Computed values

We ran DFT-r2SCAN on MgZn5 in P-6m2 and found that its (ρλ)_c is 11.61 10⁻¹⁶ Ω m².
When Ba2CuAgGe6 in Amm2, no. 38 is calculated with DFT-PBEsol, the atomic volume is 21 Å³ per atom.
We ran GAM on La2YO3 in P-3m1, no. 164 ((0001)-plane biaxial strain: -2.4%) and found that its atomic volume is 16 Å³ per atom.
We ran SevenNet-0 (machine-learned potential) on NiAg4Cu2 in I4/mmm (remark: without LO-TO splitting) and found that its top zone-centre optical mode is 235 cm-1.
We ran WC on VPt3 in Pm-3m (-1.5% uniaxial strain along [001]) (remark: doubtful) and found that its mean magnitude of the group velocity on the Fermi surface is 2.451 10⁵ m/s.
When ordered Ga0.5Al0.5BN2 in Cm, no. 8 is calculated with PBEsol on HSE06 bands + spin-orbit coupling, the directionally averaged electron mobility at 300 K is 59.96 cm2/V·s, the mean electron mobility in the plane of strain at 300 K is 74.89 cm2/V·s, the out-of-plane component of the electron mobility μn under in-plane strain (300 K) is 30.11 cm2/V·s, the Tr(μh)/3 at T = 300 K is 68.23 cm2/V·s, the 300 K average hole mobility in the plane of the applied strain is 85.98 cm2/V·s and the μh (300 K, perpendicular to the strained plane) is 32.73 cm2/V·s.
We ran DFT-PBEsol on ScAl2N3 in Imm2 and found that its lowest zone-centre optic mode frequency (negative when imaginary) is 207.8 cm-1, its average ε∞ is 5.612 and its mean long-wavelength refractive index is 2.369.
When In2NAs in P3m1, no. 156 (+3% biaxial strain in (10-10), no Poisson relaxation) is calculated with rSCAN, the calculated E_gap is 0.0 eV.
We ran PET-OMat-S (machine-learned potential) on HgSbAs in R3m (remark: doubtful: it relaxed to a cell whose proportions differ from the given one's by over 8%; without LO-TO splitting) and found that its top zone-centre optical mode is 229 cm-1.
We ran DFT-r2SCAN on rutile SnO2 in P4_2/mnm, no. 136 and found that its atomic volume is 12 Å³ per atom. Measurements on SnO2 (P42/mnm) find a volume of 11.92 Å³/atom (diffraction).
When CdScS2 in R-3m is calculated with DFT-HSE06, the atomic volume is 21 Å³ per atom.
We ran DFT (LDA) on TlGaSSe in P6_3mc, no. 186 and found that its lowest zone-centre optic mode frequency (negative when imaginary) is 17.67 cm-1.